When Cs4Mg2SnSi [Amm2] is calculated with WC, the volume is 42.9 Å³/atom.

When LiBa4Bi3O12 [Im-3m] (-2% uniaxial deformation along [111]) is calculated with DFT-PBEsol, the volume is 15.2 Å³/atom.

We ran DFT-HSE06 on CeNiAlSi3 [Cmcm] (remark: doubtful: it relaxed to a cell whose proportions differ from the given one's by over 8%) and found that its volume is 16.3 Å³/atom.

When Sr2PdAg [P21/m] is calculated with MACE-MPA-0 (machine-learned potential), the volume is 30.1 Å³/atom.

We ran DFT-PBEsol on Hf8Ni4As3P [Cm] (+1.5% biaxial strain in the (001) plane) and found that its volume is 16.7 Å³/atom.

We ran MACE-MPA-0 (machine-learned potential) on ordered LaAs2O4Br0.5Cl0.5 [I4/mmm] and found that its volume is 15.6 Å³/atom.

We ran PET-OMat-S (machine-learned potential) on PbCdSnTe3 [P3m1] (biaxially strained by +3.6% in the (0001) plane) and found that its volume is 33.3 Å³/atom.

When ordered GaTe0.25Se0.75 [P6_3mc] (+1% uniaxial deformation along [1-100]) is calculated with PET-OMAD-S+D3(BJ) (machine-learned potential), the volume is 24.2 Å³/atom.

We ran PET-OMat-S (machine-learned potential) on SrCaMoO5 [P1] and found that its volume is 16.6 Å³/atom.

We ran PET-OMAD-S (machine-learned potential) on AuGaS2 [I-42d] and found that its volume is 20.8 Å³/atom.

When Mn2Pd4InSb [R-3m] is calculated with DFT-r2SCAN, the volume is 16.4 Å³/atom.

When cubic SrNbO3 (biaxially strained by +2% in the (001) plane) is calculated with MACE-MPA-0 (machine-learned potential), the volume is 14.0 Å³/atom. Experimentally, unstrained SrNbO3 (Pnma) has a volume of 13.07 Å³/atom (diffraction).